1. BeCa2F6 (#15): r2SCAN+rVV10 volume 11.4 Å³ per atom
2. Mg2BaSi2 (#139): GGA-PBE volume 24.0 Å³ per atom [experiment: volume = 23.98 Å³/atom (diffraction)]
3. ZnBi2O6 (#162): r²SCAN volume 12.8 Å³ per atom
4. Cu2LaGe2 (#139): r²SCAN volume 18.1 Å³ per atom
5. RuY2 (#140): GGA-PBE volume 24.5 Å³ per atom
6. HgTh2 (#140): GGA-PBE volume 29.8 Å³ per atom [experiment: volume = 29.13 Å³/atom (diffraction)]
7. HfCs2O3 (#63): HSE volume 22.8 Å³ per atom
8. NiPrGe2 (#63): r²SCAN volume 18.8 Å³ per atom
9. CdPbF4 (#13): r²SCAN volume 15.9 Å³ per atom
10. Pt6P (#123): r²SCAN volume 15.3 Å³ per atom
11. SrTl2XeS2 (#166): rev-vdW-DF2 volume 35.5 Å³ per atom
12. CeIrSb (Pnma): GGA-PBEsol volume 21.3 Å³ per atom
13. GeSe (P63mc): r2SCAN+rVV10 volume 30.7 Å³ per atom [experiment: GeSe (Pnma): volume = 22.57 Å³/atom (diffraction)]
14. YNi4Ga2 (P42/mnm): r²SCAN volume 14.0 Å³ per atom
15. AlFe5Si4 (#65): r²SCAN volume 10.3 Å³ per atom
16. In2Rh2Sb (#164): r²SCAN volume 19.3 Å³ per atom
17. ThCr2Si2-type Co2SmP2: r²SCAN volume 14.3 Å³ per atom
18. Lu2Y6N7 (Fm-3m): r2SCAN+rVV10 volume 15.2 Å³ per atom
19. Al3Ni5Si7 (#5): r²SCAN volume 13.3 Å³ per atom
20. rhombohedral MoS2: r2SCAN+D4 volume 18.1 Å³ per atom [experiment: volume = 17.61 Å³/atom (diffraction)]
21. CdCuHf2 (#129): r²SCAN volume 19.0 Å³ per atom
22. olivine MgLiPO4: r²SCAN volume 10.0 Å³ per atom [experiment: volume = 10.05 Å³/atom (diffraction)]
23. YNiIn2 (Cmcm): r²SCAN volume 20.6 Å³ per atom [experiment: volume = 20.52 Å³/atom (diffraction)]
24. CuNiNdSi2 (#119): r²SCAN volume 16.0 Å³ per atom